With AM05, we obtain for GaAlP2 (space group Cm) (Cm order with 44% unlike pairs) (remark: doubtful: it includes the strain energy of another functional's geometry) a formation energy per atom of -0.5 eV atom⁻¹.

Measurements on LiCuO (I4/mmm) find a formation enthalpy of -391.1 kJ/mol (powder, 298 K, HCl solution calorimetry at room temperature). Calculations on LiCuO (space group Cmme) with PBEsol yield a formation energy per atom of -1.1 eV atom⁻¹.

With PBEsol+D3, we obtain for SnGa8GeO16 (space group P-1) (remark: doubtful: it includes the strain energy of another functional's geometry) a formation energy per atom of -1.9 eV atom⁻¹.

With PBE, we obtain for CdSnAsBi (space group R3m) a formation energy per atom of 0.0 eV atom⁻¹.

With rSCAN, we obtain for Ge2ZrTiO6 (space group Fm-3m) (remark: doubtful: it includes the strain energy of another functional's geometry) a formation energy per atom of -2.2 eV atom⁻¹.

With RPBE, we obtain for Cu3Se2Te (space group P3m1) (remark: doubtful: it includes the strain energy of another functional's geometry) a formation energy per atom of 0.1 eV atom⁻¹.

Calculations on In2GaBi3 (space group Imm2) with PBE+D3(BJ) (remark: doubtful: it includes the strain energy of another functional's geometry) yield a formation energy per atom of 0.1 eV atom⁻¹.

With RPBE, we obtain for SnTiPbBaO6 (space group P42/mmc) (remark: doubtful: it includes the strain energy of another functional's geometry) a formation energy per atom of -2.1 eV atom⁻¹.

With PBE+D3(BJ), we obtain for InGaSe2Te (space group R3m) a formation energy per atom of -0.4 eV atom⁻¹.

Calculations on HfTiSiGe (space group Pmmm) with rev-vdW-DF2 (remark: doubtful: it includes the strain energy of another functional's geometry) yield a formation energy per atom of -0.5 eV atom⁻¹.

Calculations on PbGe4Se2Te3 (space group Cm) with LAK (remark: doubtful: it includes the strain energy of another functional's geometry) yield a formation energy per atom of 0.0 eV atom⁻¹.

Calculations on NiCoB2 (space group Amm2) with SevenNet-l3i5 (machine-learned potential) yield a formation energy per atom of -0.3 eV atom⁻¹.

Calculations on Cs2ClBr (space group Fm-3m) with PBE (remark: doubtful: it includes the strain energy of another functional's geometry) yield a formation energy per atom of -1.9 eV atom⁻¹.

With vdW-DF-cx, we obtain for HfGeO4 (space group P4/nbm) (remark: doubtful: it includes the strain energy of another functional's geometry) a formation energy per atom of -2.8 eV atom⁻¹.

With LDA, we obtain for ZrHfO4 (space group Pc) (remark: doubtful: it includes the strain energy of another functional's geometry) a formation energy per atom of -3.9 eV atom⁻¹.

Calculations on Nb3WC2N2 (space group Pm) with MACE-MPA-0 (machine-learned potential) yield a formation energy per atom of -0.5 eV atom⁻¹.

With PBEsol, we obtain for hexagonal Co2Ge (remark: doubtful) a formation energy per atom of -0.2 eV atom⁻¹.

With PBEsol, we obtain for Sn3C5Si4 (space group P3m1) a formation energy per atom of 0.8 eV atom⁻¹.

With r2SCAN, we obtain for Al2CoMo (space group P4/mmm) (remark: doubtful: it includes the strain energy of another functional's geometry) a formation energy per atom of -0.3 eV atom⁻¹.

Calculations on cubic SnCd2O4 with PBE+D3(BJ) (remark: doubtful: it includes the strain energy of another functional's geometry) yield a formation energy per atom of -1.2 eV atom⁻¹.

Calculations on IrNi7Ge2Si6 (space group Pm) with PBE yield a formation energy per atom of -0.5 eV atom⁻¹.

Calculations on AlSc2N3 (space group C2/m) (C2/m site ordering, fraction of unlike pairs = 44%) with PET-OMAD-S+D3(BJ) (machine-learned potential) yield a formation energy per atom of -1.9 eV atom⁻¹.

Calculations on Ge3Si3N8 (space group Pm) with PBE (remark: doubtful: it includes the strain energy of another functional's geometry) yield a formation energy per atom of -0.5 eV atom⁻¹.

Calculations on Al3B5N8 (space group Pm) with LDA (remark: doubtful: it includes the strain energy of another functional's geometry) yield a formation energy per atom of -1.1 eV atom⁻¹.